According to PBE+U, AgCrCuF$_{6}$ in No. 102 has a unit cell dimension a of 4.953 angstrom and a cell length c of 9.864 angstrom.

According to PBE+U, GdV₆Ge₄Si₂ in P6/mmm has a unit cell dimension a of 5.248 angstrom and a cell length c of 8.382 angstrom.

According to PBEsol, CoCuTe$_{4}$ in No. 14 (+1.5% biaxial strain in the (001) plane) has a unit cell dimension a of 6.504 angstrom, a b-axis lattice constant of 6.419 angstrom, a cell length c of 6.266 angstrom, a calculated density of 8.038 g/cm³, an average nearest-neighbour interatomic distance of 2.564 angstrom and a minimum distance from Cu to its nearest neighbors of 2.630 angstrom.

At the PBE level, ordered In$_{0.5}$Al$_{0.5}$Sb in No. 160 (at 1 GPa) shows a unit cell dimension a of 4.511 angstrom, a cell length c of 22.11 angstrom, a calculated density of 4.924 g/cm³, an average nearest-neighbour interatomic distance of 2.720 angstrom, a minimum distance from Al to its nearest neighbors of 2.673 angstrom and a longest Al–neighbour distance in the first coordination sphere of 2.730 angstrom.

According to PBE+D3(BJ), alpha-zirconium nitride iodide in No. 59 has a unit cell dimension a of 3.734 angstrom, a b-axis lattice constant of 4.101 angstrom, a cell length c of 9.367 angstrom, a calculated density of 5.375 g/cm³ and an average nearest-neighbour interatomic distance of 2.414 angstrom. Measurements on ZrNI (Pmmn) find a = 4.114, b = 3.724, c = 9.431 Å (on the paper's own axes) and a density of 5.31 g/cm³ (FeOCl type, X-ray density, X-ray powder diffraction).

According to LDA, ZrSiS in P4/nmm (+0.5% biaxial strain in the (001) plane) has a unit cell dimension a of 3.509 angstrom, a cell length c of 7.951 angstrom, a calculated density of 5.135 g/cm³, an average nearest-neighbour interatomic distance of 2.577 angstrom, a minimum distance from S to its nearest neighbors of 2.625 angstrom and a longest S–neighbour distance in the first coordination sphere of 2.774 angstrom. Experimentally, unstrained ZrSiS (tetragonal, P4/nmm) has a = 3.544 Å and a density of 4.96 g/cm³ (calculated from X-ray cell).

According to PBEsol, fluorite-type AuIn$_{2}$ has a unit cell dimension a of 6.522 angstrom, a calculated density of 10.21 g/cm³, an average nearest-neighbour interatomic distance of 2.824 angstrom, a minimum distance from Au to its nearest neighbors of 2.824 angstrom and a longest Au–neighbour distance in the first coordination sphere of 2.824 angstrom. Experimentally, it has a = 6.51 Å (CaF2 type) and a density of 10.3 g/cm³.

According to PBE+D3(BJ), Ga$_{3}$InSSe$_{3}$ in No. 156 (+1% uniaxial strain along [0001]) has a unit cell dimension a of 3.790 angstrom, a cell length c of 16.21 angstrom, a calculated density of 4.882 g/cm³, an average nearest-neighbour interatomic distance of 2.483 angstrom, a minimum distance from Ga to its nearest neighbors of 2.448 angstrom and a longest Ga–neighbour distance in the first coordination sphere of 2.628 angstrom.